crystal, space group, system, functional, remark, volume [A^3/atom], experimental value
TaMo3S8, No. 44, -, GFN1-xTB (tight binding), doubtful: it relaxed to a cell whose proportions differ from the given one's by over 8%, 17.4, -
rock-salt stannous selenide, No. 225, -, SevenNet-l3i5 (machine-learned potential), -, 27.8, volume 27.27 Å³/atom (diffraction)
Al4P3Sb, No. 38, -, PET-OMAD-S (machine-learned potential), -, 22.4, -
Ba2TiSnO6, No. 123, +0.5% (001) biaxial strain, rigid-ion Morse (force field), -, 13.5, -
Sn4SiGe5, Imm2, +1.5% uniaxial strain along [010], MACE-MPA-0 (machine-learned potential), -, 27.6, -
In2Al2S5O, C2, +1% uniaxial strain along [100], DFT (PBEsol), -, 17.8, -
Pb3GeSn2, Cm, -, MACE-MPA-0 (machine-learned potential), -, 36.7, -
TaSi, Cmmm, -, DFT (PBE), -, 15.9, -
magnesium silicon nitride, No. 166, -, DFT (PBEsol), -, 8.4, -
lithium bisulfide, No. 26, -2% [010] uniaxial strain, DFT (PBEsol), -, 15.0, unstrained LiHS (Pmc21): volume 15.81 Å³/atom (diffraction)
Cr3Co3Ir2, No. 187, -, DFT (r2SCAN), -, 11.5, -
Sr2BiTaO6, Pmm2, at 8 GPa, PET-OMat-S (machine-learned potential), -, 15.6, -
B2 rhodium aluminide, -, -, PET-OMat-S (machine-learned potential), -, 13.5, -
NaLi2CuTiSe4, No. 111, -1% (001) biaxial strain, DFT (PBE), -, 24.9, -
CsNiSnF7, No. 63, -, PBE+U, -, 15.5, -
Sn4S7Se, No. 156, -, SevenNet-l3i5+D3(BJ) (machine-learned potential), -, 23.4, -
W4Se3Te5, Pm, +1% biaxial strain in the (001) plane, PBE+D3(BJ), -, 23.2, -
InGa2P2As, No. 44, -, DFT-LDA, -, 22.3, -
carborundum, No. 160, under 3 GPa pressure, Tersoff (force field), doubtful: it relaxed to a cell whose proportions differ from the given one's by over 8%, 10.6, SiC (P3m1) at ambient pressure: volume 10.34 Å³/atom (diffraction)
Ta2PbSiGe4, No. 111, +2% (001) biaxial strain, DFT (PBE), -, 27.1, -
VMoAs2, No. 156, -, DFT (PBE), -, 15.8, -
LaIr3, No. 166, +2% [1-100] uniaxial strain, DFT (PBEsol), -, 18.2, -
Be12Pt, No. 139, +2.25% [001] uniaxial strain, DFT (r2SCAN), -, 8.6, -
Ca3AsTaO7, No. 107, -, PBE+D3(BJ), -, 13.7, -
Hf2Zr2SnO10, R-3m, -, MACE-MPA-0 (machine-learned potential), -, 11.2, -
Ta5MoN6, No. 187, -, DFT (r2SCAN), -, 10.7, -
FePtPdNi, No. 47, -1% [010] uniaxial strain, DFT (PBEsol), -, 13.1, -
SnCd3Se2Te2, No. 12, -, DFT (PBE), -, 27.4, -
CsCl-type CaTl, -, -, DFT (PBEsol), -, 27.7, volume 28.47 Å³/atom (diffraction)
Ga3Al, No. 123, -, DFT-LDA, -, 16.8, -
Pb6SeS5, C2/m, -1.5% biaxial strain in the (010) plane, DFT (PBE), -, 27.1, -
ScInAl2N4, No. 10, -2% (001) biaxial strain, DFT (PBE), -, 10.0, -